When Cd2MgSe2Te in Immm is calculated with SevenNet-0 (machine-learned potential), the volume is 24.5 Å³ per atom.

We ran HSE06 hybrid DFT on Zn3Ir in I4/mmm and found that its volume is 13.8 Å³ per atom.

We ran DFT (PBEsol) on ZnHfO3 in Amm2 and found that its volume is 16.8 Å³ per atom.

When Ag2CdSiS4 in Pmn21 (-1.2% biaxial strain in the (010) plane) is calculated with MACE-MPA-0+D3(BJ) (machine-learned potential), the volume is 21.8 Å³ per atom.

We ran r2SCAN+rVV10+SOC on C3ClN in P21/m and found that its volume is 16.9 Å³ per atom.

We ran r2SCAN+rVV10 on LaPbS2Cl in P21/m and found that its volume is 33.0 Å³ per atom.

When LaPtCuGa in R3m is calculated with HSE06 hybrid DFT, the volume is 20.7 Å³ per atom.

We ran HSE06 hybrid DFT on CaPdAg4 in F-43m (-1% biaxial strain in the (111) plane) and found that its volume is 19.5 Å³ per atom.

We ran r2SCAN meta-GGA on zinc-blende Si0.5Ge0.5 in F-43m (+1.5% uniaxial strain along [110]) and found that its volume is 21.5 Å³ per atom.

We ran DFT (PBEsol) on KZn2GaSe4 in I-4 and found that its volume is 26.3 Å³ per atom.

When YAsO2S in P3m1 is calculated with HSE06 hybrid DFT, the volume is 15.5 Å³ per atom.

When NiPt3Si8 in Pm-3m is calculated with DFT-LDA, the volume is 15.0 Å³ per atom.

When HfZrNi2 in Amm2 is calculated with DFT (PBEsol), the volume is 15.9 Å³ per atom.

When ordered Si0.125Ge0.875 in I-42m is calculated with DFT (PBEsol), the volume is 22.4 Å³ per atom.

We ran DFT (PBEsol) on YSc3In2N6 in P3m1 (+4.5% biaxial strain in the (10-10) plane) and found that its volume is 12.9 Å³ per atom.

When ReB2 in R-3m (+1.6% biaxial strain in the (10-10) plane) is calculated with r2SCAN+SOC, the volume is 9.1 Å³ per atom. As measured, unstrained ReB2 (P63/mmc) has a volume of 9.08 Å³/atom (diffraction).